Computed values

Ti6RhPd (space group Pm-3), on the lattice of V6RhPd
functional: MACE-MPA-0 (machine-learned potential)
Voigt–Reuss–Hill shear modulus: 67.05 GPa
Young's modulus (Voigt–Reuss–Hill average): 183.2 GPa
elastic stiffness coefficient c11: 317.6 GPa
elastic stiffness coefficient c12: 183.1 GPa
elastic stiffness coefficient c44: 66.93 GPa
VRH Poisson's ratio: 0.366

Na2SiS3 (space group C2/m, #12)
functional: PET-MAD-S 1.6 (machine-learned potential)
mean atomic volume: 22.4 Å^3/atom

BaSrBi2O6 (space group Cm, #8)
functional: MS1
photon energy at which the absorption coefficient reaches 10 μm⁻¹: 0.990 eV
589 nm reflectivity: 11.67 %
refractive index n (λ = 589 nm): 1.949
extinction coefficient κ (λ = 589 nm): 0.361
refractive index n (λ = 193 nm): 1.824
extinction coefficient κ (λ = 193 nm): 1.287

VCo3 (space group P63/mmc, #194), biaxial ε_∥ = -3%, (10-10) plane
functional: MACE-MPA-0 (machine-learned potential)
mean atomic volume: 10.5 Å^3/atom
measured: unstrained VCo3 (P6/mmm): volume = 11.21 Å³/atom (diffraction)

C26H16O2 (space group P21/c, #14)
functional: PET-OMat-S+D3(BJ) (machine-learned potential)
mean atomic volume: 9.8 Å^3/atom
measured: volume = 10.26 Å³/atom (296 K, diffraction)

RuRhCo2Al4 (space group I4/mmm), +1.5% biaxial strain in the (001) plane
functional: r2SCAN meta-GGA
mean atomic volume: 12.5 Å^3/atom

NbVN2 (space group Fdd2, #43)
functional: r2SCAN meta-GGA
calculated density: 7.305 g/cc
mean distance to the closest neighbouring atom: 2.108 Å
a: 5.703 Å
lattice parameter b: 11.06 Å
cell parameter along the c axis: 9.907 Å

CO2-III
functional: HSE06+D3
calculated density: 1.606 g/cc
mean distance to the closest neighbouring atom: 1.162 Å
cell parameter along the c axis: 6.561 Å
shortest distance between carbon and a neighbouring atom: 1.162 Å
measured: CO2 (solid, Pa-3): density = 1564 kg/m³ (194.75 K, solid at sublimation point)

Zr3Ti2VPd2 (space group C2, #5)
functional: PBEsol+DMFT
maximum dynamically screened moment of a d shell in the paramagnetic state: 1.139 Bohr magnetons
largest instantaneous d-shell moment m_inst: 2.262 Bohr magnetons
m*/m_band: 1.396

CuCoAl (space group P-62m), on the lattice of TiCoAl
functional: rMS-RPBEl
N(E) within ~0.2 eV of E_F: 0.527 states/eV per atom
spin polarization near E_F: -23.24 %
largest local spin magnetic moment μ_spin: 1.398 Bohr magnetons

ScAuGa (space group P-6m2, #187)
functional: r2SCAN meta-GGA
mean atomic volume: 18.3 Å^3/atom

Ti4AlN3 (space group P63/mmc, #194), biaxial ε_∥ = +1%, (10-10) plane
functional: r2SCAN+D3(BJ)
energy relative to the unstrained structure: 3.169 meV per atom
mean in-plane stress (negative in compression): 4.545 GPa

ZnTe (space group R3m, #160)
functional: Stillinger-Weber (force field)
incompressibility: 51 GPa
measured: ZnTe (F-43m): bulk modulus = 52 GPa

LaBiH2I4 (space group C2/m, #12)
functional: HSE06+D3(BJ)
computed E_gap: 2.38 eV

Ir2Rh4Al3Sn3 (space group Pmmm)
functional: PET-OMat-S (machine-learned potential)
formation energy: -0.57 eV/atom

Ti2TaV3C4 (space group P-3m1)
functional: mBEEF
formation energy: -0.52 eV/atom